Computed values

Ti8C3N2 [C2/m] by PET-MAD-S 1.6 (machine-learned potential) => volume per atom 12.1 Å³ per atom
Ti2Te [I4/mmm] by PET-MAD-S 1.6 (machine-learned potential) => volume per atom 18.1 Å³ per atom
ZrMn2Ge2 [I4/mmm] by PBEsol => volume per atom 15.0 Å³ per atom
AlB2-type HfB2 [P6/mmm] by r²SCAN => volume per atom 9.9 Å³ per atom [experiment: volume = 9.90 Å³/atom (diffraction)]
ZnMgGeSi2O8 [Cm] by rigid-ion Morse (force field) => volume per atom 10.4 Å³ per atom
V6GaNi [Pm-3] by MACE-MPA-0 (machine-learned potential) => volume per atom 13.1 Å³ per atom
Ga2BaGe2 [P-3m1] by LDA => volume per atom 23.8 Å³ per atom
Cu2PdCo4Pt [P4/mmm] by PBEsol => volume per atom 11.9 Å³ per atom